Computed values

With PET-OMat-S+D3(BJ) (machine-learned potential), we obtain for Ga₂Al₂BAs₅ (space group R3m) (biaxial ε_∥ = +0.5%, (101̄0) plane) a volume per atom of 21 Å³/atom.

Calculations on SiGeO4 (space group Cc) (-0.8% biaxial strain in the (001) plane) with DFT-r2SCAN yield a lowest ω_opt(Γ) (< 0 if imaginary) of 30.22 1/cm, an ε_∞ (isotropic average) of 2.365 and a static refractive index n(0) averaged over directions of 1.538.

Calculations on Mg₂Cd₂SeTe₃ (space group Amm2) with DFT (LDA) yield a hole eff. mass (directional harmonic avg.) of 0.293 m₀.

Calculations on Ga₂AlPSb₂ (space group Imm2) with PET-OMAD-S (machine-learned potential) (remark: without LO-TO splitting) yield a maximum zone-center phonon frequency (no LO-TO splitting) of 377 1/cm.

With rSCAN, we obtain for NaCdP (space group P4/nmm) an average electron effective mass of 0.09 m₀.

With PBEsol+U, we obtain for Cu₂InScO₄ (space group C2/m) a calculated direct band gap of 2.131 eV.

Calculations on Cs3TaS2Se2 (space group Fmm2) (-2% biaxial strain in the (001) plane) with DFT-HSE06 yield a lowest ω_opt(Γ) (< 0 if imaginary) of 29.70 1/cm.

With DFT-PBEsol, we obtain for Ta₃Ir (space group Pm3̄n) a B_0 of 262 GPa.

Calculations on hydrogen bromide phase III (under 1 GPa pressure) with r²SCAN+D4 yield a volume per atom of 20 Å³/atom. As measured, HBr (Cmc21) at ambient pressure has a volume of 23.36 Å³/atom (diffraction).

With PET-OMat-S (machine-learned potential), we obtain for ScAuO2 (space group P63/mmc) (-1% biaxial strain in the (0001) plane) an E(ε) − E(0) of 1.652 meV per atom and an average in-plane stress (tensile positive) of -1.941 GPa.

Calculations on TiNiCo₅ (space group P4/mmm) (in the TiNiPt₅ lattice) with PET-OMat-S (machine-learned potential) yield a lowest ω_opt(Γ) (< 0 if imaginary) of -68.72 1/cm.

With DFT-r2SCAN, we obtain for Cd₂Zn₃Se₄Te (space group Imm2) (remark: doubtful) a static relative permittivity of 10.

With PBEsol+D3, we obtain for AlB₂N₃ (space group Imm2) a calculated energy gap of 3.0 eV.

With DFT-HSE06, we obtain for MoGeAs (space group P4/nmm) an electronic density of states near the Fermi level (within about 0.2 eV) of 0.500 states/eV per atom.

With DD-r²SCANH, we obtain for ZnGa₂Se₃Te (space group P1) a calculated energy gap of 2.4 eV.

Calculations on Hf₄PdPt₃Ge₄ (space group P4̄3m) with AM05 yield an average electron effective mass of 0.84 m₀.

With DFT-HSE06, we obtain for Sc₂InGaN₄ (space group P4mm) a calculated energy gap of 1.4 eV.

With DFT-r2SCAN, we obtain for AgSn₄ (space group Ccce) (remark: without LO-TO splitting) a maximum zone-center phonon frequency (no LO-TO splitting) of 136 1/cm.

Calculations on Ca₂SiO₄ (dicalcium silicate) (space group P2₁/m) with r²SCAN+D3(BJ)-ATM (remark: doubtful) yield a hole eff. mass (directional harmonic avg.) of 2.911 m₀.

With DFT-r2SCAN, we obtain for In₂Ga₃P₃As₂ (space group R3m) a calculated direct band gap of 0.588 eV.

With BEEF-vdW, we obtain for FeBi2 (space group Pnnm) an E_form of 0.3 eV/atom.

Calculations on Ta₃W₄Mo (space group Pmm2) with DFT-PBEsol yield an E_form of 0.1 eV/atom.

With DFT-HSE06, we obtain for CsBaF₃ (space group R3c) a lowest ω_opt(Γ) (< 0 if imaginary) of 46.23 1/cm.

Calculations on Y2CuAl (space group Fm-3m) with HISS yield an elastic stiffness constant C44 of 52.10 GPa, a ν_H of 0.241, a v_L (polycrystal) of 5.078 km s⁻¹, a speed of sound (shear waves, polycrystal) of 2.965 km s⁻¹ and a Debye temperature from elastic constants of 344.3 K.

With DFT-r2SCAN, we obtain for HfNbC (space group Fmmm) an electronic density of states near the Fermi level (within about 0.2 eV) of 0.456 states/eV per atom, a ħω_p (directional average) of 4.830 eV and a ⟨ρλ⟩ (orientational average) of 11.67 10⁻¹⁶ Ω m².

With DFT-PBEsol, we obtain for BaIr₂Ni (space group R3m) an electronic density of states near the Fermi level (within about 0.2 eV) of 1.022 states/eV per atom, a mean Fermi velocity ⟨v_F⟩ of 1.103 10⁵ m/s, a modulus of rigidity (Hill average) of 42.07 GPa, a Young's modulus (Voigt–Reuss–Hill average) of 111.8 GPa, an elastic stiffness constant C11 of 310.8 GPa and an elastic stiffness constant C12 of 132.0 GPa.

With LDA (VWN), we obtain for PoTeSe₄ (space group P2/m) (+5.4% shear deformation between [100] and [010]) a calculated energy gap of 0.0 eV.

With vdW-DF, we obtain for CaSc₂Pt₃ (space group P4/mmm) an electronic density of states near the Fermi level (within about 0.2 eV) of 0.568 states/eV per atom.

Calculations on Al4P3As (space group P3m1) with PBEsol+D3(BJ) (remark: without LO-TO splitting) yield a maximum zone-center phonon frequency (no LO-TO splitting) of 463 1/cm.

With DFT-r2SCAN, we obtain for In₂Ga₂AsP₂Sb (space group P2) a cell length a of 5.877 Å, a lattice constant b of 5.932 Å, a c of 5.890 Å, a mass density of 5.077 g/cm3, a mean distance to the closest neighbouring atom of 2.492 Å and a cell angle beta (conventional cell) of 90.26 °.

Calculations on Ga3AlN4 (space group Amm2) (-1.5% uniaxial strain along [001]) with LMBJ yield a calculated direct band gap of 3.377 eV. As measured, Ga3AlN4 (alloy, P63mc) has a band gap of 3.95 eV (film, 106 nm, 300 K, spectroscopic ellipsometry).

With DFT-r2SCAN, we obtain for Ru3Cu2Al5 (space group P4/mmm) a mass density of 7.123 g/cm3, a mean distance to the closest neighbouring atom of 2.552 Å, a cell length a of 2.998 Å, a c of 14.66 Å and a mean distance d_avg of the 14 nearest atoms from the Cu site of 2.753 Å.